When CdZnSSe [R3m, no. 160] is calculated with Stillinger-Weber (force field), the bulk modulus is 68 GPa.
When AuOH [Fddd, no. 70] is calculated with DFT-PBE, the bulk modulus is 104 GPa.
When InGaN2 [P-4m2] is calculated with SevenNet-l3i5 (machine-learned potential), the bulk modulus is 147 GPa.
When Ga4PAsSb2 [R3m, no. 160] is calculated with PET-OMAD-S (machine-learned potential), the bulk modulus is 57 GPa.
We ran SevenNet-0 (machine-learned potential) on Au2PdSn3 [R-3c] and found that its bulk modulus is 72 GPa.
Experiment gives CdSe (P63mc) a bulk modulus of 55 GPa. We ran PET-OMAD-S+D3(BJ) (machine-learned potential) on wurtzite CdSe [P63mc] and found that its bulk modulus is 56 GPa.
We ran DFT-PBEsol on Co2PtNi [P4/mmm] and found that its bulk modulus is 241 GPa.
When Li (bcc, Im-3m) is measured, the bulk modulus is 11.8 GPa. When hcp Li [P63/mmc] is calculated with DFT-PBEsol, the bulk modulus is 14 GPa.
We ran MACE-MPA-0 (machine-learned potential) on TiMoCo2Al4 [Pmm2, no. 25] and found that its bulk modulus is 149 GPa.
We ran MACE-MPA-0 (machine-learned potential) on Mg3SeTe2 [P-3m1, no. 164] and found that its bulk modulus is 48 GPa.
When Ba3PbO [Pm-3m, no. 221] (same cell size and shape as Sr3PbO) is calculated with SevenNet-l3i5 (machine-learned potential), the bulk modulus is 87 GPa.
When ordered In0.25Ga0.75P [P3m1, no. 156] is calculated with PET-OMat-S (machine-learned potential), the bulk modulus is 69 GPa.
Measurements on Ti (P6/mmm) find a bulk modulus of 107 GPa (equation of state from high pressure-temperature diffraction). When Ti [P6/mmm] is calculated with rev-vdW-DF2, the bulk modulus is 118 GPa.
When MnCoNi6 [Pmm2, no. 25] is calculated with MACE-MPA-0 (machine-learned potential), the bulk modulus is 186 GPa.
When BaSrV2O6 [P-6m2, no. 187] is calculated with CHGNet 0.3.0 (machine-learned potential), the bulk modulus is 65 GPa.
When SnPI [Cm, no. 8] is calculated with DFT-PBEsol, the bulk modulus is 24 GPa.
In experiments on Sn3N4 (Fd-3m), the bulk modulus is 158 GPa (powder, high-pressure X-ray diffraction in argon). When tin(IV) nitride [P31c, no. 159] is calculated with DFT-PBEsol, the bulk modulus is 118 GPa.
When ZrCoP [F-43m, no. 216] is calculated with DFT-PBE, the bulk modulus is 168 GPa.
As measured, Ag (Fm-3m) has a bulk modulus of 103.6 GPa. We ran DFT-r2SCAN on 3C-elemental silver and found that its bulk modulus is 104 GPa.
We ran PET-MAD-S 1.6 (machine-learned potential) on Ta4NbP5 [P-6m2] and found that its bulk modulus is 165 GPa.
Experimentally, ZrN (Fm-3m) has a bulk modulus of 216 GPa (single crystal, from measured single-crystal elastic constants). When rock-salt zirconium mononitride [Fm-3m, no. 225] is calculated with DFT-PBEsol (remark: doubtful), the bulk modulus is 270 GPa.
When PbSi4 [I-4m2, no. 119] is calculated with MACE-MPA-0 (machine-learned potential), the bulk modulus is 63 GPa.
We ran DFT-PBE on tungsten trisulphide [P6/mmm, no. 191] and found that its bulk modulus is 72 GPa.
We ran SevenNet-l3i5 (machine-learned potential) on Co2CuAl2 [I4/mmm, no. 139] and found that its bulk modulus is 163 GPa.
We ran GFN1-xTB (tight binding) on luzonite Al0.25Ga0.75As and found that its bulk modulus is 48 GPa.
When Na2YS2F [Cmmm, no. 65] (same cell size and shape as Na2YSe2F) is calculated with DFT-PBEsol, the bulk modulus is 35 GPa.
When AlP (F-43m) is measured, the bulk modulus is 95 GPa. We ran PW91 on zinc-blende AlP [F-43m] and found that its bulk modulus is 83 GPa.
When In4Ga2Sb3As3 [Cm, no. 8] is calculated with PET-OMAD-S (machine-learned potential), the bulk modulus is 49 GPa.
When Pd3Li [Pm-3m] is calculated with DFT-PBE, the bulk modulus is 122 GPa.
When NaNbOH3 [P-1, no. 2] is calculated with SevenNet-l3i5 (machine-learned potential) (remark: doubtful: it relaxed to a cell whose proportions differ from the given one's by over 8%), the bulk modulus is 31 GPa.
When TaNbCN [P3m1, no. 156] is calculated with PET-OMat-S (machine-learned potential), the bulk modulus is 306 GPa.
Measurements on Si (Fd-3m) find a bulk modulus of 99 GPa (experimental reference value). When diamond cubic Si [Fd-3m] is calculated with SevenNet-0 (machine-learned potential), the bulk modulus is 98 GPa.